Computed values

formula; symmetry; case; experiment; method; remark; volume [Å³ per atom]
MgTlAsCl6; #149; -; -; rVV10+SOC; -; 28.3
NbTi3C4; #47; -; -; GGA-PBEsol; -; 10.2
WPd4; #166; -; -; PET-OMat-S (machine-learned potential); -; 15.4
LaCoGa5; #123; -; -; HSE03; -; 18.5
Ag2PbBr4; C2/m; -; -; MS0; -; 32.4
YAg2Si2; #69; -; -; HSEsol; -; 17.9
In3As2Sb; #156; -; -; LDA; -; 29.6
GaBAsSb; #25; -; -; GGA-PBEsol; -; 20.3
MoCo3; #139; -; MoCo3 (P63/mmc): volume = 11.69 Å³/atom (diffraction); GGA-PBEsol; -; 11.2
CaY2Pt3; #123; -; -; MS-B86bl; -; 21.4
TiCu2Ir; Fm-3m; -; -; PBEsol+SOC; -; 13.1
NiZrF6; #225; -; -; GGA-PBEsol; -; 15.8
TlMgScCl6; P312; -; -; HSE; -; 29.6
Ge2As2S5; #164; -; -; rVV10; -; 21.1
Ba2FeAuN; P4/mmm; -; -; r²SCAN+rVV10; -; 24.5
InSb; #129; -; InSb (F-43m): volume = 33.85 Å³/atom (diffraction); rVV10; -; 30.4
Ca2Ga3; #71; -; -; r²SCAN; -; 22.9
Ti2NbAl3; #164; -; -; GGA-PBEsol; -; 16.1
TaCo2Al3; #123; -; -; HSE; -; 12.9
MgTe; #216; -; MgTe (P63mc): volume = 33.00 Å³/atom (diffraction); LDA; -; 32.5
WMoSn; I4/mmm; at 3 GPa; -; SevenNet-0 (machine-learned potential); doubtful: it relaxed to a cell whose proportions differ from the given one's by over 8%; 19.1
Ti8PbGe3; #44; pressure: 7.5 GPa; -; r²SCAN+SOC; -; 15.6
Mg2PN3; Cmc21; -1% biaxial strain in the (100) plane; unstrained Mg2PN3 (Cmc21): volume = 10.87 Å³/atom (diffraction); TM; -; 10.6
LaRu2Si2N; I4/mmm; +3% uniaxial strain along [110]; -; r²SCAN-L; -; 16.3